Simulation summary

Experiment gives CuScSe2 (trigonal, P-3) a density of 5.39 g/cm³ (X-ray). Within DFT (r2SCAN), CuScSe₂ [C2/m] is found to have a density of 5.33 g/cm³, an energy above competing phases of -3 meV/atom and a cohesive energy of 4.54 eV/atom. the nickel Σ5(310) tilt boundary with zirconium as a segregated impurity was studied in DFT-PBE, where its segregation energy equals -1.95 eV per solute, its embrittling potency equals -0.920 eV per solute and its segregation energy of the least bound solute equals -1.95 eV. Within DFT (r2SCAN), ThUPt₄ [P4/nmm] is found to have a net moment of 0.0 μB/atom. SiHMe(NMe2)2, 100 °C was studied in B3LYP-D3(BJ) saddle energies with OrbMol vibrations in transition-state theory and a hole-coating simulation, where its log10 of the exposure that coats the hole, in Pa·s equals 5.30 and its log10 of the slower surface's coated share equals -10.1. As measured, U2N2Te ((Na0.25Bi0.75)2O2Cl type, I4/mmm) has a density of 10.64 g/cm³ (X-ray density). Within DFT (r2SCAN), U₂N₂Te [P3̄m1] is found to have a density of 10.76 g/cm³, an energy above competing phases of 62 meV/atom, a cohesive energy of 6.16 eV/atom and a states at Fermi level of 0.72 per eV per atom. Within PBE0, rhombohedral LaOF [R-3m] is found to have a band gap by PBE0 of 6.61 eV. Within r2SCAN+rVV10, BaGe₂H [P3m1] is found to have an energy of formation of -0.4 eV/atom. Within DFT (r2SCAN), Gd₂O₂ClF [Amm2] is found to have an energy of formation of -3.7 eV/atom. Within DFT-PBE, CeAs [Fm3̄m] is found to have a net moment of 0.4 μB/atom. Within band alignment in G0W0 (on r2SCAN's bands), the NbOBr₂(100) surface [C2] is found to have an ionisation energy by G0W0 at the most stable face of 6.76 eV and an electron affinity by G0W0 of 4.60 eV. Bi₂ThO₄Se [P4/mmm] was studied in hybrid DFT (HSE06), where its calculated band gap equals 0.8 eV. Measurements on HoSF (P4/nmm) find a volume of 16.11 Å³/atom (diffraction). HoSF [P4/nmm] was studied in DFT (r2SCAN), where its volume equals 16 Å³/atom. Within DFT (r2SCAN), the (111) surface of TiNb [Pm-3m] is found to have a work function of 3.6 eV. Within r2SCAN+rVV10, the RhPb₂(110) surface [I4/mcm] is found to have a surface energy of 0.8 J/m2. VMo2S4 [C2/m] was studied in DFT (r2SCAN), where its largest atomic moment equals 2.12 μB, its magnetisation equals 0.00 T and its lead of parallel spins over the best other order equals -177 meV per magnetic atom. Within DFT (r2SCAN), Fe₃CdAlB₃ [Pmmn] is found to have a volume of 10 Å³/atom. Ni₄Ga₅Sn [P3m1] was studied in DFT (r2SCAN), where its shear modulus equals 70 GPa and its Young's modulus equals 178 GPa. Within r2SCAN, against HSE06's band edges, an Al-for-Ti substitution in pre-perovskite PbTiO₃ [I4/m] is found to have a defect's deepest level, from the nearer band edge of 0.84 eV, a defect's donor level, below the conduction-band bottom of 3.51 eV and a defect's acceptor level, above the valence-band top of 0.84 eV. Within RPBE adsorption energies and vibrations in a desorption rate by detailed balance, the Au₃Pd/Re/Pt(111) surface (T = 200 °C) is found to have a desorption temperature of 229 K. TiN on 2.65 nm HfO2 and 0.5 nm SiO2, oxygen plane with 2 N, contact plane with 4 Pt was studied in our DFT code (PBE), where its threshold voltage equals 0.463 V, its log10 of the gate leakage equals -7.55 A/cm², its channel charge equals 3.44 10¹²/cm², its effective work function equals 4.67 eV and its work of separation equals 3.63 J/m². Within our DFT code (r2SCAN), Be-doped (10^16.6 cm⁻³) GaP alloyed with 30% GaAs and grown at 750 °C with an anion share of 0.4 is found to have a log10 of the holes per cm³ of 16.59, an acceptor level of 0.0335 eV and a supersaturation of -1.24 eV. Within r2SCAN+rVV10, HgCd₂F₆ [P3̄m1] is found to have a density of 7.51 g/cm³, an energy above competing phases of 2 meV/atom and a cohesive energy of 3.20 eV/atom. Within VASP (PBEsol), MoS₂ (dopant: Nb, doping density: 10^20.7/cm³, growth: 1100 °C at anion share 0.9) is found to have a log10 of the holes per cm³ of 20.70, an acceptor level of 0.0980 eV, a log10 of the solubility per cm³ of 21.00 and a supersaturation of -0.250 eV. Within DFT (r2SCAN), GaN: GaN with 2 C and 1 Si added, and 1 Ga and 1 N removed, in charge state +2, structure 1a5408 is found to have an energy from the start of -1.06 eV. hBN with C on B(0,0) B(0,1) B(1,0) B(1,1) N(0,-1) N(0,0) N(1,-1) N(1,0) at (−0.5, +2)% strain was studied in r2SCAN Berry phase and orbital centroids, where its Stark dipole equals 4.60 D. Within DFT (r2SCAN), LaBN2 [R-3c] is found to have a net moment of 0.0 μB/atom. pseudowollastonite (CaSiO3) [C2/c] was studied in DFT (r2SCAN), where its net moment equals 0.0 μB/atom. Within hybrid DFT (HSE06), Ag₄TiS₄ [I4̄2m] is found to have a calculated least direct gap of 1.86 eV. Within DFT (r2SCAN), Hf₂TcOs [Fm3̄m] is found to have a volume of 17 Å³/atom. When NaVO3 (C2/c) is measured, the density is 2.91 g/cm³ (α, monoclinic, single crystal, calculated from measured cell, X-ray density). α-NaVO₃ was studied in DFT (r2SCAN), where its density equals 2.93 g/cm³, its energy above competing phases equals -63 meV/atom and its cohesive energy equals 5.36 eV/atom. Within r2SCAN+rVV10, LiUTe2 [P-3m1] is found to have a volume of 29 Å³/atom. Within DFT (r2SCAN), CaCeBi₂O₆ [Cm] is found to have a density of 7.55 g/cm³ and a cohesive energy of 5.14 eV/atom.